Computed values

| Crystal | Space group | experiment | Theory | Average volume per atom [Å^3/atom] |
|---|---|---|---|---|
| C8V15W | Cm | - | r2SCAN | 11 |
| TiV3O9 | C2/m | - | r2SCAN+U | 12 |
| GdVO4 | I41/a | GdVO4 (I41/amd): volume 13.63 Å³/atom (diffraction) | r2SCAN | 12 |
| HfO16Ti7 | P1 | - | r2SCANh | 11 |
| LuSi | Cmcm | - | r2SCAN | 20 |
| ThSi2-type YSi2 | I41/amd | YSi2 (P6/mmm): volume 17.53 Å³/atom (diffraction) | r2SCAN | 19 |
| Ag2GeS4Zn | I-42m | - | r2SCAN+rVV10 | 21 |
| RbBi2Br7 | P-1 | - | r2SCAN+rVV10 | 35 |